1. C2I4S2 in P2_1/c, no. 14: ωB97X calculated lowest direct bandgap 7.092 eV
2. K6OPo2 in P-3m1: DFT (PBEsol) average electron effective mass 0.20 m₀
3. YIn3O6 in R3, no. 146: HSE06 hybrid DFT (remark: doubtful: it includes the strain energy of another functional's geometry) E_f -2.1 eV/atom
4. ZrTiRh in P4/nmm: DFT (PBEsol) (remark: without LO-TO splitting) highest-frequency Γ mode without LO–TO splitting 297 cm-1
5. AgSr2LaSe4 in P2/m, no. 10: HSE06 hybrid DFT calculated band gap 1.8 eV
6. NbRu3 in P63/mmc: MS0 (remark: doubtful: it includes the strain energy of another functional's geometry) E_f -0.1 eV/atom
7. Fr5CuO2Po in P4/mmm, no. 123, +1.5% [110] uniaxial strain: HSE06 hybrid DFT calculated lowest direct bandgap 1.311 eV
8. Si2Se3 in R-3m, no. 166: r2SCAN+rVV10 (remark: without LO-TO splitting) highest-frequency Γ mode without LO–TO splitting 408 cm-1
9. Ta2Se3 in P21/m, +2.4% biaxial strain in the (100) plane: mBEEF density of states N(E) averaged over approximately EF ± 0.2 eV 0.426 states/eV per atom
10. TiAl3-type Pd3In in I4/mmm, no. 139, +1% (110) biaxial strain: r2SCAN meta-GGA volume per atom 16 A^3/atom
11. RbKPtC2 in P3m1, no. 156: r2SCAN meta-GGA volume per atom 25 A^3/atom
12. 2H-ScCuO2, at 2.5 GPa: HSE06 hybrid DFT calculated lowest direct bandgap 3.886 eV [measured: ScCuO2 (3-layer polytype, R-3m) at ambient pressure: optical gap = 3.88 eV (powder, UV-vis absorption spectra)]